Calculated properties

formula, space group, case, method, calculated electronic band gap [eV], experiment
defect chalcopyrite zinc aluminum selenide, -, -, GGA-PBE, 2.2, "band gap 3.52 eV (at 13 K, by optical spectroscopy, on a single crystal)"
BaAgAs, "P6_3/mmc, no. 194", "ε_[0001] = +1.5%, uniaxial", GGA-PBE, 0.0, -
ordered Mg0.5Zn0.5, "Pm-3m, no. 221", pressure: 5 GPa, DFT-LDA, 0.0, "Mg0.5Zn0.5 (phase not stated) at ambient pressure: band gap 0 eV (metallic, no gap)"
ordered CdS0.6Se0.4, "R3m, no. 160", +1% equibiaxial strain in (0001), optB86b-vdW, 0.6, -
LiAsP3O10H, "C2, no. 5", -, HSEsol, 5.9, -
ilmenite-type zinc tin trioxide, -, -, HSE06@PBE, 3.2, "optical gap 3.7 eV (at an unstated temperature, by optical absorption)"
MoSTe, "P6_3mc, no. 186", -, GW (G₀W₀@PBE), 0.7, -
Sc2InAlO6, R3, -, HSE03, 5.0, -
ScVBr6, "P-31m, no. 162", -, PBE+D3(BJ), 0.0, -
PbMgO2, P4/nmm, -, DFT-LDA, 1.7, -
Ge2Sc2Te5, "P-3m1, no. 164", "P-3m1 configuration, 29% heteroatomic pairs", SCAN, 0.7, -
InGa2AlP4, "Pm, no. 6", +1% equibiaxial strain in (010), HSE06@PBE, 1.7, -
Mg2ZnO3, P-6m2, +0.5% biaxial strain in the (0001) plane, HSE06@PBE, 3.7, -
Na2TaNbO6, "Fm-3m, no. 225", pressure: 12 GPa, HSE06@PBE, 3.9, -
cubic K2SnCl6, Fm-3m, -, PBE0, 4.5, -
SnCdSTe, "R3m, no. 160", in the unit cell of SnGeSTe, rev-vdW-DF2, 0.0, -
Cs2SiSe3, "C2/m, no. 12", -, HSE, 3.1, -
YGa2Al3N6, "P3m1, no. 156", +2% equibiaxial strain in (11-20), GGA-PBEsol, 1.9, -
ScGa3Al2N6, P3m1, at 2 GPa, GGA-PBE, 2.6, -
SnGe3SSe3, "Pm, no. 6", "ε_[010] = +2.4%, uniaxial", HSE06@PBE, 1.2, -
CsNaGeAs2, "Ima2, no. 46", -, MS2, 1.1, -
Ag3Zn3Sn2, Pmm2, on the lattice of Ag3Cd3Sn2, GGA-PBE, 0.0, -
Pb2TiSnO6, "P4mm, no. 99", "ε_[001] = -0.5%, uniaxial", GGA-PBEsol, 1.7, -
Ni8As6BiSb, "Fmm2, no. 42", "ε_[001] = +1.5%, uniaxial", DFT-LDA, 0.0, -